Calculated properties

Hg$_3$MgSeTe$_3$ (space group Pmm2, no. 25) by evGW0@r2SCAN -> calculated bandgap 0.48 eV
Pd$_3$CuIn$_2$ (space group P4/mmm, no. 123) by LAK -> volume 17.3 Å3/atom
NiAs-type SnCu (space group P63/mmc), -1% biaxial strain in the (0001) plane by r2SCAN meta-GGA -> volume 18.4 Å3/atom [expt.: unstrained SnCu (P63/mmc): volume = 19.33 Å³/atom (diffraction)]
MgCdSeS (space group Pmm2, no. 25), -1.5% biaxial strain in the (001) plane by DFT (PBEsol) -> calculated minimum direct energy gap 0.944 eV
Sc$_2$ZrRu$_3$Si$_3$ (space group Amm2, no. 38) by PET-MAD-S 1.6 (machine-learned potential) (remark: without LO-TO splitting) -> highest-frequency Γ mode without LO–TO splitting 376 cm⁻¹
ordered Sn$_{0.25}$Si$_{0.75}$ (space group P$\bar{4}$m2, no. 115), +3% uniaxial strain along [100] by r2SCAN meta-GGA -> lattice parameter c 5.685 Å, density ρ 3.543 g/cm3, nearest-neighbor distance averaged over all atoms 2.448 Å, distance from silicon to the closest atom in its first coordination shell 2.398 Å, distance from Si to its farthest first-shell neighbor 2.583 Å, strain averaged over the two transverse directions -0.635 %
In$_4$PAsSb$_2$ (space group R3m, no. 160) by DFT (PBEsol) (remark: without LO-TO splitting) -> highest-frequency Γ mode without LO–TO splitting 291 cm⁻¹
Ni2SnSb (space group R-3m), on the lattice of Au2SnSb by r2SCAN meta-GGA (remark: without LO-TO splitting) -> highest-frequency Γ mode without LO–TO splitting 248 cm⁻¹